Calculated properties

crystal  symmetry  system  method  result  experiment
tetragonal MgHgCl4  P-4m2  under 4 GPa  PBE+D3(BJ)  volume per atom 22.0 Å³/atom  -
rhombohedral InGaSbBi  R3m  biaxial ε∥ = +3%, (10-10) plane  rSCAN  average DOS within approximately ±0.2 eV of the Fermi level 0.088 states/eV per atom  -
trigonal NbTi2Mo3N6  P3m1  under 2.5 GPa  DFT (LDA)  calculated E_gap 0.00 eV  -
NbW2CN2  Cm  +0.75% biaxial strain in the (001) plane  WC  average DOS within approximately ±0.2 eV of the Fermi level 0.304 states/eV per atom  -
hexagonal Ta2W3CN4  P-6m2  +2% (11-20) biaxial strain, out-of-plane dimension fixed  DFT (PBEsol)  average DOS within approximately ±0.2 eV of the Fermi level 0.398 states/eV per atom; strain energy 22.57 meV/atom; average of the two in-plane principal stresses (tension taken as positive) 16.82 GPa  -
tetragonal CaRhO2S  P4/mmm  -  MACE-MPA-0 (machine-learned potential)  VRH shear modulus G 34.75 GPa; polycrystalline Young's modulus (Hill) 91.55 GPa; stiffness matrix element C11 226.9 GPa; stiffness matrix element C12 123.2 GPa; stiffness matrix element C13 39.67 GPa; stiffness matrix element C33 69.31 GPa  -
rhombohedral InAlPAs  R3m  +2% (0001) biaxial strain, out-of-plane dimension fixed  DFT (PBEsol)  calculated E_gap 0.61 eV  -
r-BN  R3m  -  GFN1-xTB (tight binding)  stiffness matrix element C33 10.36 GPa; stiffness matrix element C44 0.55 GPa; polycrystalline Poisson's ratio ν (Hill average) 0.240  BN (cubic, F-43m): Poisson's ratio 0.12
AgCuAl2  P4mm  -  PET-OMat-S (machine-learned potential)  volume per atom 15.3 Å³/atom  -
α-KTe  -  -  DFT (PBEsol)  lattice parameter a 9.493 Å; cell parameter along the c axis 6.382 Å; mass per unit volume 3.334 g cm⁻³; mean nearest-neighbour distance 3.170 Å  a = 9.664, c = 6.478 Å (diffraction)
fluorite-type CoSi2  Fm-3m  +2% [111] uniaxial strain  DFT (PBE)  volume per atom 12.9 Å³/atom  unstrained CoSi2 (Fm-3m): volume 12.87 Å³/atom (diffraction)
rhombohedral K4ZnBiAs  R3m  -  HSE06@PBE  calculated E_gap 0.97 eV  -
NiCO3  R-3c  spins ferromagnetic  PBEsol+U  largest on-site spin moment 1.701 μB  NiCO3 (R-3c): ordered moment 1.9 μB (for Ni, at 4.5 K, by neutron diffraction, on a powder)
Ta3NbAl4  I4/mmm  -  SevenNet-l3i5 (machine-learned potential)  stiffness matrix element C44 48.60 GPa; polycrystalline Poisson's ratio ν (Hill average) 0.414  -
rock-salt ZrN  Fm-3m  -  DFT (PBEsol)  average DOS within approximately ±0.2 eV of the Fermi level 0.324 states/eV per atom; Fermi velocity averaged over the Fermi surface 10.42 10⁵ m/s; E − E(P63/mmc) -47.77 meV/atom  -
Si5C4Ge  Imm2  -2.25% biaxial strain in the (001) plane  PET-OMat-S (machine-learned potential)  strain energy 12.34 meV/atom; average of the two in-plane principal stresses (tension taken as positive) -7.571 GPa  -